First-principles data

WC predicts that CoCu intermetallic (space group R3̄m, No. 166) (at a pressure of 10 GPa) has a magnetic moment per atom of 0.76 μ_B/atom.
DFT (PBEsol) predicts that the calcium iron silicide CaFe₂Si₂ (space group I4/mmm, No. 139) (-3% uniaxial strain parallel to [001]) has a magnetic moment per atom of 0.00 μ_B/atom.
DFT (PBEsol) predicts that γ-MnS (remark: not the ground state) has a magnetic moment per atom of 2.45 μ_B/atom.
N12 predicts that the chromium hafnium fluoride CrHfF₆ (space group I4/mmm, No. 139) (at a pressure of 3 GPa) has a magnetic moment per atom of 0.50 μ_B/atom.
DFT (PBEsol) gives Co2AuCu2In (space group P3m1) (at 16 GPa) a magnetic moment per atom of 0.29 μ_B/atom.
DFT (PBEsol) predicts that Rh3Co (space group Pm-3m) (-0.75% uniaxial strain along [110]) has a magnetic moment per atom of 0.68 μ_B/atom.
BEEF-vdW gives Pt₄NiCu₅ intermetallic (space group C2/m, No. 12) a magnetic moment per atom of 0.10 μ_B/atom.
WC predicts that the molybdenum thallium oxide MoTlO₄ (space group Cmmm, No. 65) has a magnetic moment per atom of 0.15 μ_B/atom.
DFT-LDA predicts that Co₇Au₂ intermetallic (space group P3̄1m, No. 162) has a magnetic moment per atom of 1.25 μ_B/atom.
r2SCAN meta-GGA gives Ru₃CoAgAl₄ intermetallic (space group Fmm2, No. 42) ((001) biaxial strain, ε = +1.2%) a magnetic moment per atom of 0.31 μ_B/atom.
DFT (PBEsol) gives MnFePtNi (space group Pmmm) a magnetic moment per atom of 0.00 μ_B/atom.
DFT (PBEsol) predicts that EuAgTeF (space group P4/nmm, No. 129) (same cell size and shape as EuAgSeF) has a magnetic moment per atom of 1.75 μ_B/atom.
DFT (PBEsol) predicts that MnNi₇ intermetallic (space group P6̄m2, No. 187) has a magnetic moment per atom of 0.92 μ_B/atom.
r2SCAN meta-GGA predicts that BaFeSbO₆ (space group P312, No. 149) ((101̄0)-layered antiferromagnetic order) has a magnetic moment per atom of 0.00 μ_B/atom.
r2SCAN meta-GGA predicts that FePbTeO₆ (space group P3̄1c, No. 163) (remark: doubtful) has a magnetic moment per atom of 0.22 μ_B/atom.
DFT (PBEsol) gives HfTiAu₂ intermetallic (space group C2/m, No. 12) (under uniaxial strain of +3.6% in the [100] direction, other dimensions fixed) (remark: doubtful: it relaxed to a cell whose proportions differ from the given one's by over 8%) a magnetic moment per atom of 0.31 μ_B/atom.
HSE06+D3(BJ) predicts that the vanadium tin telluride VSn₄Te₁₀ (space group P3̄m1, No. 164) has a magnetic moment per atom of 0.12 μ_B/atom.
r2SCAN meta-GGA predicts that the zinc vanadium manganese oxide Zn₂V₃MnO₈ (space group R3̄m, No. 166) ((0001) biaxial strain, ε = -0.75%) has a magnetic moment per atom of 0.71 μ_B/atom.
r²SCAN+SOC predicts that CoPt₄ intermetallic (space group I4/mmm, No. 139) ((001) biaxial strain, ε = +1.6%) has a magnetic moment per atom of 0.62 μ_B/atom.
DFT (PBEsol) predicts that Co₅Al intermetallic (space group P4/mmm, No. 123) (same cell size and shape as Pt₅Al) has a magnetic moment per atom of 1.43 μ_B/atom.
r2SCAN meta-GGA gives CoNi₅In₂ intermetallic (space group I4/mmm, No. 139) a magnetic moment per atom of 0.38 μ_B/atom.
HISS predicts that HfMnIr2Co2Ga2 (space group P-4m2) has a magnetic moment per atom of 0.69 μ_B/atom.
DFT (PBEsol) predicts that CeRu2As2 (space group I4/mmm) (+2% biaxial strain in the (001) plane) has a magnetic moment per atom of 0.08 μ_B/atom. As measured, unstrained CeRu2As2 (I4/mmm) has a saturation moment per atom of 0.234 μB (powder, in a saturating field, along c, 2 K, high-field magnetisation along the easy axis).
DFT-LDA predicts that VS2 (space group P-3m1) (on the lattice of SeS2) has a magnetic moment per atom of 0.34 μ_B/atom.
M06-2X predicts that RbCrTeO₆ (space group P312, No. 149) (at a pressure of 5 GPa) has a magnetic moment per atom of 0.11 μ_B/atom.
DFT (PBEsol) predicts that Fe5Co4Pt (space group P4/mmm) (+1.2% uniaxial strain along [001]) has a magnetic moment per atom of 2.08 μ_B/atom.
rMS-RPBEl gives D023 MnPd₃ (space group I4/mmm, No. 139) ((001) biaxial strain, ε = -4.5%) a magnetic moment per atom of 1.19 μ_B/atom.
PBEsol+U predicts that the iron zinc oxide FeZn₃O₄ (space group Amm2, No. 38) (uud spin arrangement) has a magnetic moment per atom of 0.16 μ_B/atom.
optB88-vdW predicts that the lead ruthenium tantalum oxide Pb₂RuTaO₆ (space group P4/mmm, No. 123) ((110) biaxial strain, ε = +2%) has a magnetic moment per atom of 0.10 μ_B/atom.
DFT (PBEsol) gives NpSn₃ intermetallic (space group Pm3̄m, No. 221) ((001) biaxial strain, ε = +4.5%) a magnetic moment per atom of 0.00 μ_B/atom.
HSE06 hybrid DFT predicts that Mg2VO3 (space group Immm) (-2% uniaxial strain along [010]) has a magnetic moment per atom of 0.00 μ_B/atom.
r2SCAN meta-GGA predicts that Mg₂Mn₂S₃Se (space group R3m, No. 160) (remark: not the ground state) has a magnetic moment per atom of 1.25 μ_B/atom.